Simulation summary

1. MnFeCo (space group #156), +2.4% uniaxial deformation along [11-20]: PBEsol (remark: doubtful) net magnetization 0.11 μB per atom
2. B2 W0.5Mo0.5 (space group #221): PBEsol single-crystal elastic constant C44 131.5 GPa, Poisson's ratio from the Hill-averaged bulk and shear moduli 0.293, polycrystalline P-wave velocity 5.750 km/s, aggregate shear-wave velocity V_S 3.109 km/s, Θ_D (elastic) 414.4 K
3. baddeleyite-type HfO2, +2.4% uniaxial deformation along [010]: PBE volume per atom 11.9 A^3/atom; vs experiment: unstrained HfO2 (P21/c): volume 11.53 Å³/atom (diffraction)
4. Au3Al2GaSe6 (space group #8): PBEsol average nearest-neighbor distance at the 4-coordinate Se site 2.545 Å
5. PtSn4 (space group #125), at the lattice parameters of PtPb4: PBEsol ⟨d_NN⟩ 2.871 Å, average nearest-neighbor distance at the 13-coordinate Sn site 3.433 Å
6. CaCl2 (space group #225), +3% isotropic strain within the (001) plane: GW (G0W0@PBE) calculated direct gap E_g,dir 7.652 eV; vs experiment: unstrained CaCl2 (Pnnm): band gap 10.5 eV (single crystal, XPS and quantum yield)
7. NbP (space group #187): PET-OMAD-S (machine-learned potential) volume per atom 15.5 A^3/atom
8. Mn2CoNi (space group P2/m), +2.4% biaxial strain in the (001) plane: PBEsol density of states within about 0.2 eV of the Fermi energy 1.763 states/eV per atom, average Fermi velocity 2.391 10⁵ m/s, elastic strain energy 22.43 meV per atom, mean in-plane stress (negative in compression) 13.81 GPa
9. SrZnOTe (space group Cmcm): PBE calculated direct gap E_g,dir 1.353 eV
10. Al4P2AsSb (space group P-42m): B3PW91 calculated bandgap 1.70 eV
11. layered hexagonal ScN: HSE06 calculated bandgap 1.45 eV; vs experiment: ScN (Fm-3m): band gap 0.9 eV
12. GaSe, 2D sheet: HSE06@PBE ionization potential (IP) 6.23 eV
13. GeSi2N4 (space group #11), -1.2% isotropic strain within the (001) plane: GFN1-xTB (tight binding) elastic strain energy 3.270 meV per atom, mean in-plane stress (negative in compression) -3.727 GPa
14. AgF2, 2D sheet: PBEsol workfunction 7.02 eV
15. AlB5P6 (space group Amm2): r2SCAN+D3(BJ) (remark: doubtful: it includes the strain energy of another functional's geometry) formation energy per atom 0.07 eV atom⁻¹
16. B2NSb (space group P-6m2): r2SCAN+rVV10 formation energy per atom 1.65 eV atom⁻¹
17. ordered SrZr0.5Hf0.5O3 (space group #123): PBEsol formation energy per atom -3.59 eV atom⁻¹
18. Ca2AlTaO6 (space group #87), at p = 4 GPa: LDA m_e* 1.25 m_0
19. AlN (space group #216), +1% isotropic strain within the (111) plane: LDA calculated bandgap 3.14 eV; vs experiment: unstrained AlN (zinc blende, F-43m): band gap 5.34 eV (indirect)
20. FePtNi2 (space group Pmmm): r2SCAN density of states within about 0.2 eV of the Fermi energy 0.775 states/eV per atom, average Fermi velocity 3.398 10⁵ m/s, near-E_F spin polarization -58.49 %, max. atomic spin moment m_s 3.136 Bohr magnetons
21. In4Ga2As3Sb3 (space group #5), +2.4% uniaxial deformation along [001]: r2SCAN volume per atom 29.8 A^3/atom
22. ScGe2TaO8 (space group #82): PBE (remark: doubtful) directionally averaged hole effective mass (harmonic mean) 1.504 m_0
23. ordered Hg0.25Zn0.75S (space group #8): LDA (remark: doubtful: it includes the strain energy of another functional's geometry) formation energy per atom -0.70 eV atom⁻¹
24. H2FeO2, 2D sheet: PBEsol workfunction 1.55 eV